Calculations on Ta<sub>2</sub>Nb<sub>2</sub>AsBi<sub>3</sub> [C2, No. 5] with PET-OMAD-S (machine-learned potential) yield a bulk elastic modulus of 131 GPa.
Calculations on Si7Ge3Sn4 [R3m] with PET-OMAD-S (machine-learned potential) yield a bulk elastic modulus of 63 GPa.
Calculations on ScInN<sub>2</sub> [P4/mmm, No. 123] with DFT (PBEsol) yield a bulk elastic modulus of 194 GPa.
Calculations on ZrPtS<sub>4</sub> [P2/m, No. 10] with PET-MAD-S 1.6+D3(BJ) (machine-learned potential) yield a bulk elastic modulus of 38 GPa.
Calculations on LaMoGe3 [P63/mmc] with MACE-MPA-0 (machine-learned potential) yield a bulk elastic modulus of 113 GPa.
Measurements on LaAg (Pm-3m) find a bulk modulus of 48.9 GPa (270 K, from measured elastic constants). With PET-MAD-S 1.6 (machine-learned potential), we obtain for CsCl-type LaAg a bulk elastic modulus of 51 GPa.
With r2SCAN meta-GGA, we obtain for GaAlPSb [P3m1, No. 156] a bulk elastic modulus of 69 GPa.
Calculations on ScGa<sub>5</sub>N<sub>6</sub> [Cm, No. 8] with MACE-MPA-0 (machine-learned potential) yield a bulk elastic modulus of 151 GPa.
Experimentally, Ti (P63/mmc) has a bulk modulus of 105.1 GPa (isothermal). Calculations on alpha-Ti [P63/mmc] with DFT (PBE) yield a bulk elastic modulus of 113 GPa.
With PET-OMat-S (machine-learned potential), we obtain for CsCl-type VMn a bulk elastic modulus of 222 GPa.
Calculations on Ge<sub>2</sub>Si<sub>9</sub>C [P3m1, No. 156] with PET-MAD-S 1.6 (machine-learned potential) yield a bulk elastic modulus of 93 GPa.
With PET-OMAD-S (machine-learned potential), we obtain for SiSn [Pmma] a bulk elastic modulus of 58 GPa.
With r2SCAN meta-GGA, we obtain for Cd<sub>5</sub>MgS<sub>5</sub>Se [P31m, No. 157] a bulk elastic modulus of 58 GPa.
With MACE-MPA-0 (machine-learned potential), we obtain for PtNiAu2 [P2/m] a bulk elastic modulus of 172 GPa.
As measured, NbP (I41md) has a bulk modulus of 207 GPa (synchrotron XRD in a diamond anvil cell). With MACE-MPA-0 (machine-learned potential), we obtain for NbP [Fm-3m, No. 225] a bulk elastic modulus of 138 GPa.
With DFT-LDA, we obtain for HfRh3 [Pm-3m] a bulk elastic modulus of 266 GPa.
With PET-OMat-S (machine-learned potential), we obtain for WSiC<sub>2</sub> [P3m1, No. 156] a bulk elastic modulus of 221 GPa.
Calculations on Hg<sub>4</sub>TeSe<sub>2</sub>S [P-42m, No. 111] (using the Cd<sub>4</sub>TeSe<sub>2</sub>S cell parameters) with Stillinger-Weber (force field) yield a bulk elastic modulus of 54 GPa.
Calculations on Gd<sub>2</sub>Au<sub>2</sub>GaAs [P-6m2, No. 187] with SevenNet-0 (machine-learned potential) yield a bulk elastic modulus of 91 GPa.
Calculations on PdCd<sub>7</sub> [Pmm2, No. 25] with PET-OMAD-S (machine-learned potential) yield a bulk elastic modulus of 72 GPa.
Calculations on Ta<sub>10</sub>Ge<sub>5</sub>Si [Fmm2, No. 42] with MACE-MPA-0 (machine-learned potential) yield a bulk elastic modulus of 247 GPa.
With DFT (PBEsol), we obtain for PbGe<sub>3</sub> [Cm, No. 8] a bulk elastic modulus of 48 GPa.
With DFT (PBEsol), we obtain for TaCu [Pm-3m, No. 221] a bulk elastic modulus of 206 GPa.
As measured, EuTe (Fm-3m) has a bulk modulus of 40 GPa (298 K). With r²SCAN+rVV10, we obtain for EuTe [Fm-3m, No. 225] a bulk elastic modulus of 39 GPa.